Simulation summary

Crystal & Space group & Case & Theory & Result & experiment \\
\hline
ordered PbS$_{0.5}$Te$_{0.5}$ & P3m1, trigonal & - & GGA-PBEsol & lattice constant a 4.265 Å; lattice constant c 7.595 Å; crystal density 7.968 g/cm^3; ⟨d$_{NN}$⟩ 3.030 Å; smallest separation between any lead atom and another atom 2.942 Å & - \\
ordered Hf$_{0.25}$Zr$_{0.25}$Ti$_{0.5}$O$_{2}$ & C222, orthorhombic & uniaxial [010] strain of +2% & GGA-PBEsol & lattice constant a 5.456 Å; unit-cell parameter b 10.29 Å; lattice constant c 5.457 Å; crystal density 5.350 g/cm^3; ⟨d$_{NN}$⟩ 1.983 Å; distance from oxygen to the closest atom in its first coordination shell 1.970 Å & - \\
Sr$_{2}$PbMgNb$_{2}$O$_{9}$ & P$\bar{3}$m1, trigonal & at 10 GPa & GGA-PBE & lattice constant a 5.603 Å; lattice constant c 6.863 Å; crystal density 6.555 g/cm^3; ⟨d$_{NN}$⟩ 2.116 Å; distance from magnesium to the closest atom in its first coordination shell 2.001 Å; longest Mg bond length in the first coordination shell 2.001 Å & - \\
Heusler MnPd$_{2}$Sb & - & - & GGA-PBEsol & lattice constant a 6.367 Å; crystal density 10.03 g/cm^3; ⟨d$_{NN}$⟩ 2.757 Å & a = 6.424 Å (polycrystal, X-ray diffraction) \\
ordered Sc$_{0.4}$In$_{0.4}$Al$_{0.2}$N & C2/m, monoclinic & uniaxial [010] strain of +1.5% & r²SCAN & lattice constant a 10.58 Å; unit-cell parameter b 3.232 Å; lattice constant c 7.757 Å; crystal density 6.034 g/cm^3; ⟨d$_{NN}$⟩ 2.174 Å; distance from indium to the closest atom in its first coordination shell 2.212 Å & - \\
HfTiO4 & P21/m & - & GGA-PBEsol & lattice constant a 5.255 Å; unit-cell parameter b 3.355 Å; lattice constant c 7.428 Å; crystal density 7.591 g/cm^3; ⟨d$_{NN}$⟩ 1.976 Å; angle between the a and c axes of the conventional cell 104.1 ° & HfTiO4 (Pbcn): density 7.21 g/cm³ \\
BaHfAu$_{8}$Sb$_{4}$ & C2/m, monoclinic & - & GGA-PBE & lattice constant a 16.05 Å; unit-cell parameter b 5.337 Å; lattice constant c 7.553 Å; crystal density 12.21 g/cm^3; ⟨d$_{NN}$⟩ 2.833 Å; angle between the a and c axes of the conventional cell 90.14 ° & - \\
FePS$_{3}$ & - & two-dimensional crystal & GGA-PBEsol & lattice constant a 5.808 Å; ⟨d$_{NN}$⟩ 2.126 Å; thickness between the outermost atoms 3.099 Å & - \\
BiSbSe$_{3}$ & Pnma, orthorhombic & - & GGA-PBEsol & lattice constant a 11.64 Å; unit-cell parameter b 4.044 Å; lattice constant c 11.43 Å; crystal density 7.003 g/cm^3; ⟨d$_{NN}$⟩ 2.731 Å & - \\
SnPtTe$_{4}$ & P2/m, monoclinic & uniaxial [010] strain of -2.4% & GGA-PBEsol & lattice constant a 5.472 Å; unit-cell parameter b 4.031 Å; lattice constant c 7.289 Å; crystal density 8.515 g/cm^3; ⟨d$_{NN}$⟩ 2.756 Å; distance from tellurium to the closest atom in its first coordination shell 2.704 Å & - \\
Al$_{2}$NP & R3m, rhombohedral & - & PBE+D3(BJ) & lattice constant a 3.442 Å; lattice constant c 17.36 Å; crystal density 2.767 g/cm^3; ⟨d$_{NN}$⟩ 2.024 Å; distance from nitrogen to the closest atom in its first coordination shell 1.899 Å; longest N bond length in the first coordination shell 2.053 Å & - \\
Fe2GeSi & P-6m2 & - & GGA-PBEsol & lattice constant a 4.868 Å; lattice constant c 7.674 Å; crystal density 6.718 g/cm^3; ⟨d$_{NN}$⟩ 2.374 Å & - \\